DFT results

Q: What does PBEsol give for hexagonal Co5Cu (P-62m, No. 189) (uniaxially strained by +1.2% along [1-100])?
A: The magnetic moment is 1.4 μ_B/atom.

Q: What does PBEsol give for orthorhombic HfVH3 (Cmcm, No. 63)?
A: The magnetic moment is 0.1 μ_B/atom.

Task: estimate the PBEsol result for tetragonal Mn2ZnAl (P4/mmm, No. 123) ([110], [001] shear strain component = +1.5%).
Answer: magnetic moment 1.2 μ_B/atom

Task: estimate the PBE result for MnSnSe3 (R3).
Answer: magnetic moment 0.7 μ_B/atom

Task: estimate the r2SCAN result for 1T-chromium diselenide (+3% (0001) biaxial strain, out-of-plane dimension fixed).
Answer: magnetic moment 0.8 μ_B/atom

Task: estimate the PBE result for G-phase Ta6Co16Ge7.
Answer: magnetic moment 0.0 μ_B/atom

Q: What does PBE+U give for trigonal MgAgCrF6 (P321, No. 150)?
A: The magnetic moment is 0.3 μ_B/atom.

Task: estimate the PBEsol result for rhombohedral FeNiO3 (R-3, No. 148).
Answer: magnetic moment 0.0 μ_B/atom

Q: What does PBE give for rhombohedral CdMnO2 (R-3m, No. 166) (external pressure of 15 GPa)?
A: The magnetic moment is 1.2 μ_B/atom.

In the lab, unstrained GdRu2Ge2 (I4/mmm) shows a saturation moment per atom of 1.4 μB (in a saturating field, 2 K, vibrating-sample magnetometry).
Q: What does r2SCAN+rVV10 give for tetragonal GdRu2Ge2 (I4/mmm, No. 139) (-0.5% biaxial strain parallel to (001))?
A: The magnetic moment is 1.4 μ_B/atom.

Q: What does PBEsol give for CdCl2-type nickel dichloride (R-3m, No. 166) (external pressure of 3 GPa)?
A: The magnetic moment is 0.7 μ_B/atom.

When CrO2 (P42/mnm) is measured, the saturation moment per atom is 0.67 μB (rutile, magnetization).
Q: What does PBEsol+U give for rutile chromium(IV) oxide?
A: The magnetic moment is 0.7 μ_B/atom.

Experiment gives Co (Fm-3m) a saturation moment per atom of 1.7 μB (fcc, bulk phase value).
Q: What does PBEsol give for fcc cobalt metal?
A: The magnetic moment is 1.6 μ_B/atom.

Task: estimate the PBE result for Li2NiIn (P-43m).
Answer: magnetic moment 0.0 μ_B/atom

In experiments on FePd (disordered fcc, Fm-3m), the saturation moment per atom is 1.5 μB (298 K, atomically disordered).
Q: What does PBE give for L10 iron palladium?
A: The magnetic moment is 1.6 μ_B/atom.

Q: What does PBE give for hexagonal CoSn (P63/mmc, No. 194)?
A: The magnetic moment is 0.4 μ_B/atom.